DFT results

| formula | symmetry | system | theory | remark | result | expt. |
|---|---|---|---|---|---|---|
| Y3Pt4Ge6 | P21/m | (101) surface | r²SCAN | - | WF 4.2 eV | - |
| Sc4V2O9 (scandium vanadium oxide) | No. 165 | - | r2SCAN+U | - | magnetic moment 0.0 μ_B/atom | - |
| ZnFe2O4 (zinc iron oxide) | No. 74 | - | Boltzmann equation in r2SCAN+U | without scattering by spins | κ_lat anisotropy ratio (max/min) at 300 K from BTE calculations using r2SCAN with a Hubbard U correction 1.12; lattice thermal conductivity along the least conductive direction at 300 K (BTE, r2SCAN+U) 12.08 W/(m·K); orientation-averaged phonon thermal conductivity at T = 300 K from r²SCAN+U Boltzmann transport calculations 12.79 W/(m·K); κl,avg at T = 300 K and grain size d = 50 nm from r²SCAN+U 5.0 W/(m·K) | ZnFe2O4 (Fd-3m): thermal conductivity = 0.04 W/(cm K) (ceramic, 300 K, sintered at 1300 C, longitudinal heat flow) |
| Ra8Bi10O27 | R-3 | - | r²SCAN | - | formation enthalpy -1.8 eV atom⁻¹ | - |
| ZrVO4 | P2/c | - | Boltzmann equation in r2SCAN | without scattering by spins | κL,max/κL,min at 300 K (r2SCAN, BTE) 1.71; lattice thermal conductivity along the least conductive direction at 300 K (BTE, r2SCAN) 6.31 W/(m·K); mean phonon thermal conductivity at 300 K calculated with the r2SCAN functional 8.77 W/(m·K) | - |
| Tl2PdSe2 | Pbam | - | r²SCAN | - | density ρ 8.54 g/cc; ΔE vs. competing phases 0 meV/atom; E_coh per atom 3.11 eV atom⁻¹; N(EF) 0.04 per eV per atom | - |
| CaMnSnO4 (calcium manganese tin oxide) | No. 26 | (010) face | r2SCAN+U | - | ionization potential (IP) 4.5 eV | - |
| Ag2GaBO4 | I-4 | - | AMSET without the carriers' screening of phonons (r2SCAN's bands fitted to HSE06's, with spin-orbit coupling) | - | ratio of POP to total scattering rate for electrons in the pristine crystal at T = 600 K 98 %; best-to-worst-axis S²σ ratio at 600 K from AMSET, at the electron concentration that maximizes the best-axis S²σ 1.1; maximum n-type power factor along the best axis at 600 K (AMSET) 2.4 μW/(cm K²); AMSET n-type conductivity at 600 K for n = 10¹⁹ cm⁻³ 30 S/cm; AMSET carrier mobility at an n-type doping level of 10¹⁹ cm⁻³ and T = 600 K 19 cm²/(V s) | - |
| MgNb2O6 (magnesium niobium oxide) | No. 60 | - | r²SCAN | - | formation enthalpy -3.0 eV atom⁻¹ | formation enthalpy = -2576 kJ/mol, or -2.966 eV/atom (powder, DSC heat of reaction of MgO with Nb2O5) |
| Li2MgO2 (lithium magnesium oxide) | No. 164 | - | r²SCAN | - | r2SCAN-BTE κl ∥ a at 300 K 19.62 W/(m·K); lattice thermal conductivity along the b axis at 300 K (BTE, r2SCAN) 19.62 W/(m·K); phonon thermal conductivity along the c axis at 300 K from r2SCAN Boltzmann transport calculations 12.67 W/(m·K); thermal-conductivity-weighted median phonon mean free path at 300 K from r2SCAN BTE calculations 17.5 nm; Tr(κL)/3 of the isotopically pure material at 300 K (BTE, r2SCAN functional) 18.03 W/(m·K); four-phonon scattering rate of heat-carrying phonons normalized to their total rate at 300 K (Boltzmann equation, r2SCAN functional) 8.7 % | - |
| (21-30)-oriented intermetallic IrAl3 surface | No. 194 | - | r²SCAN | - | surface energy per unit area 1.4 J/m2 | - |
| (10-12)-oriented Ta3SiN2 surface | No. 194 | - | r²SCAN | - | surface energy per unit area 1.3 J/m2 | - |
| PrRe2Si2 | Imma | - | linear response in r2SCAN | - | electron-phonon mass enhancement parameter λ at the r2SCAN level 0.28 | - |
| ordered Ga0.5Al0.5As0.5P0.5 | No. 160 | - | r²SCAN | - | formation enthalpy -0.6 eV atom⁻¹ | - |
| Mg6SeS5 | No. 12 | temperature: 300, grain: 20, mass of: Se, mass: 32.1 | Boltzmann equation in r2SCAN, with Se's mass set to 32.1 | - | 4-phonon to total scattering rate ratio τ_4ph⁻¹/τ_tot⁻¹ for heat-carrying modes with one element's mass rescaled (phonon BTE, r2SCAN, 300 K) 15.4 %; κ-weighted median phonon MFP at 300 K with mass substitution on one element (Boltzmann transport, r2SCAN meta-GGA) 24.3 nm; BTE-calculated LTC along the a axis at 300 K using r2SCAN with one element assigned a different mass 9.84 W/(m·K); b-axis lattice thermal conductivity at 300 K (BTE, r2SCAN) with the atomic mass of one element changed 9.02 W/(m·K); r²SCAN Boltzmann transport lattice thermal conductivity κ_lat along c at 300 K with an artificial mass for one element 9.92 W/(m·K); mean LTC at 300 K and 20 nm grain size from BTE calculations with the r2SCAN meta-GGA after changing one element's atomic mass 4.69 W/(m·K) | - |
| RbAlP | C2/m | (001) surface | r²SCAN | - | surface energy per unit area 0.2 J/m2 | - |
| La2GaN3 | C2/c | - | Boltzmann equation in r2SCAN | - | coherence fraction κC/(κP + κC) at 300 K from r2SCAN BTE calculations 16.03 %; κL,max/κL,min at 300 K (r2SCAN, BTE) 1.06; lattice thermal conductivity along the least conductive direction at 300 K (BTE, r2SCAN) 2.65 W/(m·K); mode-averaged phonon linewidth normalized by frequency at 300 K with the r2SCAN meta-GGA 2.8 %; average κL at 300 K (BTE, r2SCAN) 2.73 W/(m·K) | - |
| Tl3BSe2S | No. 11 | - | r2SCAN+rVV10 | - | calculated band-gap energy 1.0 eV | - |
| (111)-oriented ZnRh2O4 spinel surface | - | - | r2SCAN+rVV10 | may be polar | surface energy per unit area 2.1 J/m2 | - |
| intermetallic CaCuSn | No. 216 | - | r²SCAN | - | bulk modulus K 56 GPa | - |
| ScAl3N4 | Cm | temperature: 300, mass of: Sc, mass: 88.9 | Boltzmann equation in r2SCAN, with Sc's mass set to 88.9 | - | wave-like tunneling fraction of the lattice thermal conductivity at 300 K from the Boltzmann transport equation in r2SCAN with the mass of one element altered 0.00 %; 4-phonon to total scattering rate ratio τ_4ph⁻¹/τ_tot⁻¹ for heat-carrying modes with one element's mass rescaled (phonon BTE, r2SCAN, 300 K) 2.0 %; κ-weighted median phonon MFP at 300 K with mass substitution on one element (Boltzmann transport, r2SCAN meta-GGA) 166.4 nm; BTE-calculated LTC along the a axis at 300 K using r2SCAN with one element assigned a different mass 59.38 W/(m·K); b-axis lattice thermal conductivity at 300 K (BTE, r2SCAN) with the atomic mass of one element changed 90.75 W/(m·K); r²SCAN Boltzmann transport lattice thermal conductivity κ_lat along c at 300 K with an artificial mass for one element 59.07 W/(m·K) | - |
| intermetallic CaPtCd | No. 62 | - | the Boltzmann equation for a metal (on r2SCAN's electron-phonon coupling, with PBEsol's spin-orbit correction) | - | r2SCAN electron mean free path at 300 K, including any spin-orbit correction 13.8 nm; ρph(300 K) from r2SCAN with any SOC correction 14.65 μΩ·cm; r2SCAN resistivity of a square wire of width 8 nm at 300 K, including any spin-orbit correction 25.8 μΩ·cm; τ_Drude(300 K) 19.5 fs; ρ_max/ρ_min over directions (r2SCAN, SOC-corrected where applicable) 1.19; phonon-limited resistivity at 300 K along the most conductive direction (r2SCAN, with any spin-orbit correction) 13.43 μΩ·cm | - |
| CaSnO3 (calcium tin oxide) | No. 62 | - | r²SCAN | - | proportion of tin s states at the bottom of the conduction band 36.9 % | - |
| Mn2Al | I4/mmm | (102) surface | r²SCAN | - | surface energy per unit area 1.6 J/m2 | - |